1. monoclinic Rb6Si2O7 (space group P21/c), conduction-band electrons: r2SCAN + SOC S at carrier concentration 1e+18 cm⁻³ and T = 900 K -531 uV/K, S at carrier concentration 1e+19 cm⁻³ and T = 900 K -334 uV/K, S at carrier concentration 1e+20 cm⁻³ and T = 900 K -154 uV/K
2. Sr2ZnScO5 (space group Cmc21): DFT (r2SCAN) 1D u_rms(Sr) at 0 K 0.040 Å, 1D u_rms(Zn) at 0 K 0.044 Å, 1D u_rms(Sc) at 0 K 0.045 Å, 1D u_rms(O) at 0 K 0.059 Å
3. wurtzite CuI (space group P63mc): r2SCAN+rVV10 cell volume per atom 26.7 Å³/atom; vs expt.: volume = 28.51 Å³/atom (diffraction)
4. monoclinic calcium iron fluoride (CaFe2F10) (space group Pc): r2SCAN+U and HSE06 static relative permittivity 6.2
5. triclinic CuC6H8O4·2H2O (space group P-1): r2SCAN+rVV10 and HSE06 optical dielectric constant 2.61, ionic dielectric constant 1.18, index of refraction (n) 1.61, optical anisotropy Δn 0.168, below-gap reflectance 0.055, electronic polarizability 16.4 Å³ per formula unit
6. tetragonal terbium oxide telluride (Tb2O2Te) (space group I4/mmm), conduction-band electrons: r2SCAN + SOC S at carrier concentration 1e+18 cm⁻³ and T = 900 K -724 uV/K, S at carrier concentration 1e+19 cm⁻³ and T = 900 K -534 uV/K, S at carrier concentration 1e+20 cm⁻³ and T = 900 K -336 uV/K, S at carrier concentration 1e+21 cm⁻³ and T = 900 K -135 uV/K
7. orthorhombic IrPTe (space group Pbca), at T = 300 K: DFT (r2SCAN) phonon frequency below which 50% of the heat is carried 79 cm-1, phonon frequency below which 90% of the heat is carried 124 cm-1
8. Al2Te5 (space group I4/m): r2SCAN+rVV10 1D u_rms(Al) at 298 K 0.114 Å, 1D u_rms(Te) at 298 K 0.113 Å
9. monoclinic Ge2SbSe3 (space group P21/m): r2SCAN+rVV10 cell volume per atom 25.9 Å³/atom
10. orthorhombic TlHgAsS3 (space group Cmce), free holes: HSE06 + SOC S at carrier concentration 1e+18 cm⁻³ and T = 900 K 739 uV/K, S at carrier concentration 1e+19 cm⁻³ and T = 900 K 540 uV/K, S at carrier concentration 1e+20 cm⁻³ and T = 900 K 343 uV/K, S at carrier concentration 1e+21 cm⁻³ and T = 900 K 154 uV/K
11. wurtzite-derived zinc silicon nitride: DFT (r2SCAN) (remark: signs depend on the cell's orientation) piezoelectric matrix element e15 (stress-charge form) -0.29 C m⁻², piezoelectric matrix element e24 (stress-charge form) -0.29 C m⁻², piezoelectric matrix element e31 (stress-charge form) -0.45 C m⁻², piezoelectric matrix element e32 (stress-charge form) -0.42 C m⁻², piezoelectric matrix element e33 (stress-charge form) 0.73 C m⁻²
12. orthorhombic dysprosium tin sulfide (Dy2SnS5) (space group Pbam), at T = 300 K: DFT (r2SCAN) phonon frequency below which 50% of the heat is carried 48 cm-1, phonon frequency below which 90% of the heat is carried 145 cm-1